Simulation summary

PBEsol gives a sheet of SnZnTe2 (-1.5% biaxial strain in its plane) (remark: doubtful) an electron affinity of 4.72 eV.
HSE06@PBE predicts that SnSi₂Ge₃ [C222, #21] has a theoretical smallest direct gap of 0.879 eV.
SevenNet-0 (machine-learned potential) gives TiRu2Al [P4/mmm] (+2% uniaxial strain along [001]) a volume of 14.2 Å³ per atom.
PBEsol gives NaCl-type LiH a volume of 7.8 Å³ per atom. As measured, it has a volume of 8.16 Å³/atom (diffraction).
PBEsol predicts that a freestanding sheet of PtTiS₂Se₂ (remark: doubtful) has an electron affinity of 4.70 eV.
PBEsol gives a freestanding sheet of Nb₂CO₂ (biaxially strained in plane by -2%) a density of states within about 0.2 eV of the Fermi level of 0.208 states/eV per atom, an energy relative to the unstrained cell of 17.69 meV/atom and a mean in-plane stress, positive in tension of -8.486 N/m.
PBE predicts that B1 AlN has a bulk modulus of 252 GPa. When it is measured, the bulk modulus is 221 GPa (rocksalt).
WC predicts that Pb4GeSn3 [P2] has a theoretical band gap of 0.00 eV.
PBE+D3(BJ) gives VMoS₃Te [P3m1, #156] (under biaxial strain of -1.2% in the (0001) plane) a strain normal to the (0001) plane of 0.488 %.
PBE gives Hf₂SSe₂Te [P3m1, #156] (remark: doubtful) a density of states within about 0.2 eV of the Fermi level of 0.163 states/eV per atom.
PBE gives Co₄CaO₈ [R-3m, #166] a magnetic moment of 0.16 μB per atom.
PBE predicts that NiSi [Pmmn, #59] (uniaxial strain ε = +1.2% along [010]) has a volume of 11.7 Å³ per atom. In experiments on unstrained NiSi (Pnma), the volume is 12.09 Å³/atom (diffraction).
PBE gives MnScSi [P-62m, #189] (FM) a density of states within about 0.4 eV of the Fermi level of 0.624 states/eV per atom, a spin polarisation near the Fermi level of -23.49 % and a largest spin moment on one atom of 2.224 μB.
PBEsol gives CsRbSn2Cl6 [P4/mmm] (at 3 GPa) a lattice constant a of 5.325 Å, a lattice constant c of 10.66 Å, a density of 3.674 g/cm³, a mean distance to the nearest neighbour of 2.877 Å, a shortest distance from Rb to its first shell of neighbours of 3.724 Å and a longest distance from Rb to its first shell of neighbours of 3.765 Å.
PBE gives V3Mn3Si2 [Pm] (remark: doubtful: it includes the strain energy of another functional's geometry) a formation energy of -0.41 eV per atom.
PET-OMat-S (machine-learned potential) gives AlCu₂Co [Immm, #71] (under biaxial strain of +1.5% in the (001) plane) a volume of 12.2 Å³ per atom.
r2SCAN+rVV10 gives TaSbO₅ [I4mm, #107] (remark: doubtful) an electron effective mass of 1.00 electron masses.
PBEsol gives Na2HgCl3 [P-3m1] a density of 4.154 g/cm³, a mean distance to the nearest neighbour of 2.837 Å, a lattice constant a of 4.025 Å, a lattice constant c of 10.06 Å and a mean distance from the Hg site to its 6 nearest neighbours of 2.976 Å.
r2SCAN gives 2H-AlP a hole mass (harmonic mean over directions) of 0.460 m_e, a shear modulus (Hill average) of 49.92 GPa, a Young's modulus (Hill average) of 126.5 GPa, an elastic constant C11 of 163.8 GPa and an elastic constant C12 of 61.63 GPa.
r2SCAN gives MoZrSi₄ [P2, #3] a formation energy of -0.43 eV per atom.
SCC-DFTB (tight binding) gives R8 Si a theoretical band gap of 0.66 eV. Experimentally, Si (phase not stated) has a band gap of 1.12 eV (298 K, indirect, bulk).
PBE+D3(BJ) predicts that SnMgO₂ [P4mm, #99] has an electron effective mass of 0.51 electron masses.
SevenNet-0 (machine-learned potential) predicts that TaAlSe₄ [I4₁md, #109] has a lowest optical phonon at the zone centre (negative if imaginary) of -38.16 cm⁻¹.
PBEsol predicts that AlInO₃ [R3, #146] ((0001) plane strained biaxially by +2.25%, remaining dimensions unchanged) has an electron effective mass of 0.25 electron masses.